First-principles data

Q: What does r2SCAN give for hexagonal WC in P6̄m2, No. 187 (-3% biaxial (0001) strain at constant perpendicular cell length)?
A: The density of electronic states g(E) within roughly 0.2 eV on either side of the Fermi level is 0.139 states/eV per atom.

Task: estimate the PBE result for Ag₂TaNbO₆ in P4/m, No. 83.
Answer: direction-averaged hole mass mh (harmonic mean) 0.815 m_0, Voigt–Reuss–Hill shear modulus 83.38 GPa, aggregate Young's modulus Y (VRH) 214.3 GPa, stiffness matrix element C11 246.2 GPa and stiffness matrix element C12 127.4 GPa

Q: What does LDA give for Mn₂FePd₃ in Cmmm, No. 65 (+3.6% shear deformation between [100] and [001])?
A: The density of electronic states g(E) within roughly 0.2 eV on either side of the Fermi level is 1.090 states/eV per atom, the spin polarisation near the Fermi level is -20.68 %, the maximum local spin moment is 3.251 μ_B, the strain energy per atom is 5.845 meV atom⁻¹ and the τ_shear is 3.925 GPa.

Task: estimate the PBE+D3 result for LiCuBr₂ in P4̄m2, No. 115 ((001)-plane biaxial strain: +1.5%) (remark: doubtful: it relaxed to a cell whose proportions differ from the given one's by over 8%).
Answer: strain energy per atom 0.348 meV atom⁻¹ and mean in-plane stress (negative in compression) 0.138 GPa

Task: estimate the PET-OMAD-S+D3(BJ) (machine-learned potential) result for AlN in F-43m.
Answer: mean atomic volume 10.3 Å³ per atom
Experiment gives AlN (P63mc) a volume of 10.43 Å³/atom (diffraction).

Task: estimate the PBEsol result for BSbO₄ in I4̄, No. 82.
Answer: conduction-band effective mass 0.57 m_0

Task: estimate the r2SCAN result for TiCrN₂ in P4/mmm, No. 123.
Answer: theoretical band gap 0.00 eV

Task: estimate the PBE result for B₂NSb in P3m1, No. 156.
Answer: density of electronic states g(E) within roughly 0.2 eV on either side of the Fermi level 0.238 states/eV per atom and average vF 4.266 10⁵ m/s

Task: estimate the PBEsol result for FeCo₃Ni in Cm, No. 8 ((001)-plane biaxial strain: -0.75%).
Answer: density of electronic states g(E) within roughly 0.2 eV on either side of the Fermi level 1.021 states/eV per atom, spin polarisation near the Fermi level -64.78 %, maximum local spin moment 2.461 μ_B, strain energy per atom 1.346 meV atom⁻¹ and mean in-plane stress (negative in compression) -2.736 GPa

Task: estimate the MACE-MPA-0 (machine-learned potential) result for Mg2CdZn3Te6 in P3m1 (remark: without LO-TO splitting).
Answer: ω_max(Γ) 264 cm-1

Task: estimate the PBE+U result for Li3V2SbO6 in C2/m.
Answer: mean atomic volume 10.3 Å³ per atom

Q: What does HSE06 give for NbVO₄ in Cmmm, No. 65 (+0.75% uniaxial strain parallel to [001])?
A: The total magnetic moment per atom is 0.33 μB per atom.

Task: estimate the PBEsol result for MgZnGeSb₂ in P6̄m2, No. 187.
Answer: mean atomic volume 25.8 Å³ per atom

Q: What does PBE give for NaScNb₂O₆ in P4/mmm, No. 123?
A: The mean atomic volume is 12.6 Å³ per atom.

Q: What does PBEsol give for W₂PtAl₅ in P4/mmm, No. 123?
A: The crystallographic density Dx is 9.656 g cm⁻³, the nearest-neighbor distance averaged over all atoms is 2.713 angstrom, the unit-cell parameter a is 3.837 angstrom, the cell length c is 8.151 angstrom and the average Pt-site bond length (12 nearest neighbors) is 2.740 angstrom.

Q: What does PBEsol give for In₂GaN₃ in I4̄m2, No. 119?
A: The incompressibility is 149 GPa.